Computed values

Within DFT-LDA, Cd1 Pb1 Se1 Te1 (R3m, No. 160) (remark: without LO-TO splitting) is found to have a highest-frequency Γ mode without LO–TO splitting of 138 cm^-1.
Al2 Cu1 Rh1 (P4/mmm, No. 123) (-2% equibiaxial strain in (001)) was studied in DFT (PBEsol) (remark: without LO-TO splitting), where its highest-frequency Γ mode without LO–TO splitting equals 365 cm^-1.
ordered Cd0.75Zn0.25S0.75Se0.25 (R3m, No. 160) (ε_biax = +2.4% in the (10-10) plane, all other strains zero) was studied in Stillinger-Weber (force field) (remark: without LO-TO splitting), where its highest-frequency Γ mode without LO–TO splitting equals 396 cm^-1.
lutetium niobate (Pmc21, No. 26) was studied in MACE-MPA-0 (machine-learned potential) (remark: without LO-TO splitting), where its highest-frequency Γ mode without LO–TO splitting equals 710 cm^-1.
Within PET-OMat-S (machine-learned potential), C1 Cr2 N1 Sc6 (Fm-3m, No. 225) (remark: without LO-TO splitting) is found to have a highest-frequency Γ mode without LO–TO splitting of 478 cm^-1.
Fe3Pt2Ni3 (P4mm) was studied in EAM (force field) (remark: without LO-TO splitting), where its highest-frequency Γ mode without LO–TO splitting equals 280 cm^-1.
Within PET-OMat-S (machine-learned potential), C2 Cr1 Ta1 (P4/mmm, No. 123) (remark: without LO-TO splitting) is found to have a highest-frequency Γ mode without LO–TO splitting of 643 cm^-1.
Within PET-MAD-S 1.6 (machine-learned potential), Ag1 Al1 Sc2 (F-43m, No. 216) (remark: without LO-TO splitting) is found to have a highest-frequency Γ mode without LO–TO splitting of 259 cm^-1.
Within DFT (r2SCAN), magnesium sulphide (P63mc, No. 186) (remark: without LO-TO splitting) is found to have a highest-frequency Γ mode without LO–TO splitting of 425 cm^-1. As measured, MgS (Fm-3m) has a highest zone-centre phonon of 240 cm⁻¹ (infrared spectroscopy).
BC8 silicon (+1% equibiaxial strain in (001)) was studied in DFT (PBE) (remark: without LO-TO splitting), where its highest-frequency Γ mode without LO–TO splitting equals 440 cm^-1. Experimentally, unstrained Si (Fd-3m) has a highest zone-centre phonon of 520 cm⁻¹ (Raman scattering).
vacancy-ordered double perovskite cesium hexaiodostannate(IV) was studied in DFT (r2SCAN) (remark: without LO-TO splitting), where its highest-frequency Γ mode without LO–TO splitting equals 158 cm^-1.
Ge2 Hf2 Ni1 Pt1 (P-4m2, No. 115) (+1% equibiaxial strain in (001)) was studied in DFT (PBE) (remark: without LO-TO splitting), where its highest-frequency Γ mode without LO–TO splitting equals 226 cm^-1.
ordered Ga0.5Al0.5N (P3m1, No. 156) (+1% equibiaxial strain in (0001)) was studied in PET-OMat-S (machine-learned potential) (remark: without LO-TO splitting), where its highest-frequency Γ mode without LO–TO splitting equals 677 cm^-1.
CaF2-type nickel disilicide was studied in DFT (PBE) (remark: without LO-TO splitting), where its highest-frequency Γ mode without LO–TO splitting equals 313 cm^-1.
Within DFT (PBEsol), rock-salt NaF (Fm-3m) (remark: without LO-TO splitting) is found to have a highest-frequency Γ mode without LO–TO splitting of 240 cm^-1. In experiments on it, the highest zone-centre phonon is 250.5 cm⁻¹.
Within MEAM (force field), Co2 Pd1 (P-3m1, No. 164) (ε_biax = -3% in the (0001) plane, all other strains zero) (remark: without LO-TO splitting) is found to have a highest-frequency Γ mode without LO–TO splitting of 325 cm^-1.
alpha-cristobalite-like carbon dioxide was studied in DFT (PBEsol) (remark: without LO-TO splitting), where its highest-frequency Γ mode without LO–TO splitting equals 1244 cm^-1. Measurements on CO2 (alpha-CO2 (cubic), Pa-3) find a highest zone-centre phonon of 2344 cm⁻¹ (film, 65 K, infrared transmission spectroscopy).
ordered Mg0.5Zn0.5O (R-3m, No. 166) (ε = +2% along [1-100], all other strain components zero) was studied in PET-OMAD-S (machine-learned potential) (remark: without LO-TO splitting), where its highest-frequency Γ mode without LO–TO splitting equals 519 cm^-1.
Within PBE+D3(BJ), In2GaSb3 (P3m1) (remark: without LO-TO splitting) is found to have a highest-frequency Γ mode without LO–TO splitting of 221 cm^-1.
Within DFT (PBE), Rh1 Ru3 (Pm-3m, No. 221) (remark: without LO-TO splitting) is found to have a highest-frequency Γ mode without LO–TO splitting of 175 cm^-1.
ordered CuGa0.5Al0.5O2 (P-3m1, No. 164) (+2.4% equibiaxial strain in (0001)) was studied in DFT (PBEsol) (remark: without LO-TO splitting), where its highest-frequency Γ mode without LO–TO splitting equals 764 cm^-1.
Within EAM (force field), Ni2 Pd1 (P-3m1, No. 164) (remark: without LO-TO splitting) is found to have a highest-frequency Γ mode without LO–TO splitting of 259 cm^-1.
ordered CdSe0.5Te0.5 (P-4m2, No. 115) (-1.6% equibiaxial strain in (001)) was studied in PBE+SOC (remark: without LO-TO splitting), where its highest-frequency Γ mode without LO–TO splitting equals 168 cm^-1.
CuAu-ordered silver indium diselenide (ε_biax = +3% in the (110) plane, all other strains zero) was studied in DFT (PBEsol) (remark: without LO-TO splitting), where its highest-frequency Γ mode without LO–TO splitting equals 191 cm^-1. In experiments on unstrained AgInSe2 (I-42d), the highest zone-centre phonon is 219 cm⁻¹ (single crystal, polarised far-infrared reflectivity at room temperature).